| formula | space group | case | method | result | experimental value |
|---|---|---|---|---|---|
| Ir2NiGe4 | - | (001) film, about 11 Å thick (on the ordered crystal's own axes) | PBEsol | lattice constant a 3.568 Å; b lattice parameter 11.57 Å; average nearest-neighbor distance ⟨d<sub>NN</sub>⟩ 2.382 Å; vertical distance between the top and bottom atoms 8.589 Å | - |
| Te<sub>2</sub>SeO<sub>7</sub> | - | bismuth incorporated on the tellurium sublattice (BiTe) in a sheet, substitution level 1/8 | HSE06 | lattice constant a 4.912 Å; b lattice parameter 8.785 Å; vertical distance between the top and bottom atoms 9.731 Å; mean dopant–neighbour distance over the 5 closest atoms 2.270 Å; per-atom area change ΔA/A<sub>0</sub> 2.257 % | - |
| BaH<sub>4</sub>O<sub>2</sub>Br<sub>2</sub> | C2/c | - | HSE06 | lattice constant a 10.56 Å; b lattice parameter 7.200 Å; lattice constant c 8.437 Å | a = 10.429, b = 7.195, c = 8.375 Å (297 K, neutron diffraction study, on the paper's own axes) |
| TaCl<sub>3</sub>Br | Immm | selenium incorporated on the bromine sublattice (SeBr), substitution level 1/8 | r2SCAN+D3(BJ) | lattice constant a 6.913 Å; b lattice parameter 8.131 Å; lattice constant c 9.285 Å; mean dopant–neighbour distance over the 2 closest atoms 2.463 Å; ΔV/V (per-atom volumes) 0.155 % | - |
| spinel Ni<sub>2</sub>GeO<sub>4</sub> | - | silicon incorporated on the nickel sublattice (SiNi), substitution level 1/8 | HSE06 | lattice constant a 8.200 Å; mean dopant–neighbour distance over the 6 closest atoms 1.808 Å; ΔV/V (per-atom volumes) -1.184 % | - |
| LaIn<sub>2</sub>Sn | P4/mmm | silicon incorporated on the indium sublattice (SiIn), substitution level 1/16 | r2SCAN | lattice constant a 4.699 Å; lattice constant c 4.897 Å; mean dopant–neighbour distance over the 12 closest atoms 3.316 Å; ΔV/V (per-atom volumes) -1.054 % | - |
| Ca3Pt6PdB2 | C2/m | Cu substituting for Pt, 1 in 18 | r2SCAN | lattice constant a 9.454 Å; b lattice parameter 5.506 Å; lattice constant c 8.190 Å; mean dopant–neighbour distance over the 2 closest atoms 2.210 Å; ΔV/V (per-atom volumes) -0.500 % | - |
| rock-salt PbTe | Fm-3m | iridium incorporated on the lead sublattice (IrPb), substitution level 1/16 | r2SCAN | lattice constant a 6.486 Å; mean dopant–neighbour distance over the 6 closest atoms 2.770 Å; ΔV/V (per-atom volumes) -2.333 % | - |
| wurtzite GaN | P6<sub>3</sub>mc | platinum incorporated on the gallium sublattice (PtGa), substitution level 1/18 | r2SCAN | lattice constant a 3.197 Å; lattice constant c 5.217 Å; mean dopant–neighbour distance over the 4 closest atoms 2.110 Å; ΔV/V (per-atom volumes) 1.528 % | - |
| Cu<sub>2</sub>PSe<sub>4</sub> | I-42m | tellurium incorporated on the selenium sublattice (TeSe), substitution level 1/20 | r2SCAN | lattice constant a 5.680 Å; lattice constant c 9.874 Å; mean dopant–neighbour distance over the 3 closest atoms 2.516 Å; ΔV/V (per-atom volumes) 1.075 % | - |
| BaCuCrTe<sub>3</sub> | P2<sub>1</sub>/m | - | r2SCAN | lattice constant a 8.770 Å; b lattice parameter 4.258 Å; lattice constant c 9.644 Å; calculated density 6.096 g/cm3; average nearest-neighbor distance ⟨d<sub>NN</sub>⟩ 2.822 Å; interaxial angle β in the conventional cell 105.9 deg | - |
| AgCu<sub>4</sub>Zn<sub>5</sub> | P4/mmm | - | r2SCAN | lattice constant a 2.864 Å; lattice constant c 15.91 Å; calculated density 8.765 g/cm3; average nearest-neighbor distance ⟨d<sub>NN</sub>⟩ 2.554 Å; shortest interatomic distance 2.529 Å | - |